Within PET-OMat-S+D3(BJ) (machine-learned potential), hexagonal Ba3SSe2 (space group P-6m2, #187) is found to have a shear modulus (Hill average) of 20.51 GPa, a Young's modulus (Hill average) of 52.44 GPa, an elastic constant C11 of 60.23 GPa, an elastic constant C12 of 28.71 GPa, an elastic constant C13 of 25.04 GPa and an elastic constant C33 of 78.19 GPa.
rhombohedral Li4Tl3GaSe8 (space group R3m, #160) was studied in PET-OMAD-S (machine-learned potential), where its shear modulus (Hill average) equals 10.79 GPa, its Young's modulus (Hill average) equals 28.89 GPa, its elastic constant C11 equals 54.08 GPa, its elastic constant C12 equals 28.74 GPa, its elastic constant C13 equals 16.42 GPa and its elastic constant C33 equals 43.21 GPa.
hexagonal YAgMg (space group P-62m, #189) (at the lattice parameters of YAgGe) was studied in PET-MAD-S 1.6 (machine-learned potential), where its shear modulus (Hill average) equals 23.97 GPa, its Young's modulus (Hill average) equals 65.67 GPa, its elastic constant C11 equals 108.0 GPa, its elastic constant C12 equals 66.70 GPa, its elastic constant C13 equals 78.20 GPa and its elastic constant C33 equals 94.24 GPa.
Within PET-MAD-S 1.6+D3(BJ) (machine-learned potential), MoSeTe (space group P-6m2) is found to have a shear modulus (Hill average) of 29.28 GPa, a Young's modulus (Hill average) of 69.71 GPa, an elastic constant C11 of 140.4 GPa, an elastic constant C12 of 16.36 GPa, an elastic constant C13 of 11.24 GPa and an elastic constant C33 of 39.04 GPa.
As (space group Pm-3m) was studied in DFT (PBEsol) (remark: doubtful: the k-mesh, or the interpolation on it, may be too coarse), where its shear modulus (Hill average) equals 41.26 GPa, its Young's modulus (Hill average) equals 107.0 GPa, its elastic constant C11 equals 195.3 GPa and its elastic constant C12 equals 33.56 GPa. In experiments on As (R-3m), the Young's modulus is 75.8 GPa.
tetragonal YCd4PO4 (space group P4/mmm, #123) was studied in SevenNet-l3i5 (machine-learned potential), where its shear modulus (Hill average) equals 29.88 GPa, its Young's modulus (Hill average) equals 81.05 GPa, its elastic constant C11 equals 160.3 GPa, its elastic constant C12 equals 80.68 GPa, its elastic constant C13 equals 58.67 GPa and its elastic constant C33 equals 136.2 GPa.
Within PET-OMat-S (machine-learned potential), Ta2AsP (space group Imm2) is found to have a shear modulus (Hill average) of 105.4 GPa, a Young's modulus (Hill average) of 266.9 GPa, a Poisson's ratio (Hill average) of 0.266, a longitudinal speed of sound in a polycrystal of 5.339 km/s, a transverse speed of sound in a polycrystal of 3.014 km/s and an elastic Debye temperature of 390.2 K.
Within Stillinger-Weber (force field), Hg2STe (space group P-4m2) is found to have a shear modulus (Hill average) of 16.48 GPa, a Young's modulus (Hill average) of 44.65 GPa, an elastic constant C11 of 68.72 GPa, an elastic constant C12 of 36.84 GPa, an elastic constant C13 of 44.87 GPa and an elastic constant C33 of 71.01 GPa.
Within MACE-MPA-0 (machine-learned potential), Mg2Mn4S5Se (space group P3m1) is found to have a shear modulus (Hill average) of 14.66 GPa, a Young's modulus (Hill average) of 39.88 GPa, an elastic constant C11 of 69.82 GPa, an elastic constant C12 of 41.74 GPa, an elastic constant C13 of 35.92 GPa and an elastic constant C33 of 61.89 GPa.
Within GFN1-xTB (tight binding), InAl2P3 (space group P3m1) is found to have a shear modulus (Hill average) of 31.19 GPa, a Young's modulus (Hill average) of 81.38 GPa, an elastic constant C11 of 114.8 GPa, an elastic constant C12 of 47.98 GPa, an elastic constant C13 of 42.59 GPa and an elastic constant C33 of 129.0 GPa.
tetragonal tantalum monoarsenide (space group I4_1md, #109) was studied in DFT-LDA, where its shear modulus (Hill average) equals 102.3 GPa, its Young's modulus (Hill average) equals 262.1 GPa, its elastic constant C11 equals 321.5 GPa, its elastic constant C12 equals 176.7 GPa, its elastic constant C13 equals 136.6 GPa and its elastic constant C33 equals 267.9 GPa.
Within PET-OMat-S+D3(BJ) (machine-learned potential), orthorhombic NbCl2I2 (space group Immm, #71) is found to have a shear modulus (Hill average) of 10.74 GPa, a Young's modulus (Hill average) of 26.50 GPa, a highest zone-centre vibration of the computed cell of 358.4 cm⁻¹ and a Poisson's ratio (Hill average) of 0.234.
orthorhombic BaSrZrTiO6 (space group Pmm2, #25) was studied in SevenNet-l3i5 (machine-learned potential), where its shear modulus (Hill average) equals 71.69 GPa, its Young's modulus (Hill average) equals 181.6 GPa, its Poisson's ratio (Hill average) equals 0.267, its longitudinal speed of sound in a polycrystal equals 6.445 km/s, its transverse speed of sound in a polycrystal equals 3.635 km/s and its elastic Debye temperature equals 498.6 K.
Within PET-OMat-S (machine-learned potential), monoclinic La2MnSnO6 (space group C2/m, #12) is found to have a shear modulus (Hill average) of 45.49 GPa and a Young's modulus (Hill average) of 121.8 GPa.
Ce2TiO6 (space group P-3m1) was studied in SevenNet-l3i5 (machine-learned potential), where its shear modulus (Hill average) equals 69.17 GPa, its Young's modulus (Hill average) equals 184.3 GPa, its elastic constant C11 equals 262.0 GPa, its elastic constant C12 equals 143.8 GPa, its elastic constant C13 equals 144.8 GPa and its elastic constant C33 equals 257.7 GPa.
orthorhombic ordered Ga0.8Al0.2As (space group Imm2, #44) was studied in GFN1-xTB (tight binding), where its shear modulus (Hill average) equals 28.33 GPa and its Young's modulus (Hill average) equals 72.35 GPa.
Within rVV10, TiCoCl6 (space group R3) is found to have a shear modulus (Hill average) of 11.18 GPa, a Young's modulus (Hill average) of 28.39 GPa, an elastic constant C11 of 48.79 GPa, an elastic constant C12 of 16.99 GPa, an elastic constant C13 of 7.15 GPa and an elastic constant C33 of 31.99 GPa.
Within MACE-MPA-0 (machine-learned potential), orthorhombic ZrVCu6 (space group Pmm2, #25) is found to have a shear modulus (Hill average) of 44.82 GPa and a Young's modulus (Hill average) of 120.8 GPa.
Within PET-MAD-S 1.6 (machine-learned potential), monoclinic SnSi3C2Ge2 (space group Pm, #6) is found to have a shear modulus (Hill average) of 55.55 GPa, a Young's modulus (Hill average) of 142.5 GPa, a Poisson's ratio (Hill average) of 0.283, a longitudinal speed of sound in a polycrystal of 6.096 km/s, a transverse speed of sound in a polycrystal of 3.356 km/s and an elastic Debye temperature of 445.0 K.
cubic zirconium(III) nitride (space group Fm-3m, #225) (at the lattice parameters of InN) was studied in PET-MAD-S 1.6 (machine-learned potential), where its shear modulus (Hill average) equals 124.2 GPa, its Young's modulus (Hill average) equals 307.8 GPa, its elastic constant C11 equals 425.9 GPa, its elastic constant C12 equals 82.15 GPa and its elastic constant C44 equals 99.70 GPa. Experimentally, unstrained ZrN (Fm-3m) has a C11 of 471 GPa (295 K, neutron scattering). Experimentally, unstrained ZrN (cubic, Fm-3m) has a Young's modulus of 500 GPa. Experimentally, unstrained ZrN (rock salt, Fm-3m) has a shear modulus of 153 GPa (average shear modulus), a C12 of 88 GPa and a C44 of 138 GPa.
Within SevenNet-0 (machine-learned potential), trigonal elemental sulfur (space group P3_121, #152) (remark: doubtful: it relaxed to a cell whose proportions differ from the given one's by over 8%) is found to have a shear modulus (Hill average) of 1.78 GPa, a Young's modulus (Hill average) of 4.53 GPa, an elastic constant C11 of 2.73 GPa, an elastic constant C12 of 1.43 GPa, an elastic constant C13 of 0.94 GPa and an elastic constant C33 of 30.31 GPa. When S (Fddd) is measured, the Young's modulus is 19.5 GPa. When S (orthorhombic, Fddd) is measured, the shear modulus is 5.3 GPa (single crystal, 298 K, isotropic average).
Within PET-OMAD-S (machine-learned potential), orthorhombic ZrNb3Si4 (space group Pmm2, #25) is found to have a shear modulus (Hill average) of 58.48 GPa, a Young's modulus (Hill average) of 155.4 GPa, a Poisson's ratio (Hill average) of 0.329, a longitudinal speed of sound in a polycrystal of 6.097 km/s, a transverse speed of sound in a polycrystal of 3.080 km/s and an elastic Debye temperature of 406.0 K.
Within MACE-MPA-0 (machine-learned potential), tetragonal BaPbNb2O6 (space group P4/mmm, #123) is found to have a shear modulus (Hill average) of 56.62 GPa, a Young's modulus (Hill average) of 152.7 GPa, an elastic constant C11 of 285.8 GPa, an elastic constant C12 of 110.2 GPa, an elastic constant C13 of 114.4 GPa and an elastic constant C33 of 257.8 GPa.
Within DFT (r2SCAN), orthorhombic Cd3BeS2Se2 (space group Cmm2, #35) is found to have a shear modulus (Hill average) of 22.39 GPa, a Young's modulus (Hill average) of 59.96 GPa, a Poisson's ratio (Hill average) of 0.339, a longitudinal speed of sound in a polycrystal of 4.300 km/s and a transverse speed of sound in a polycrystal of 2.123 km/s.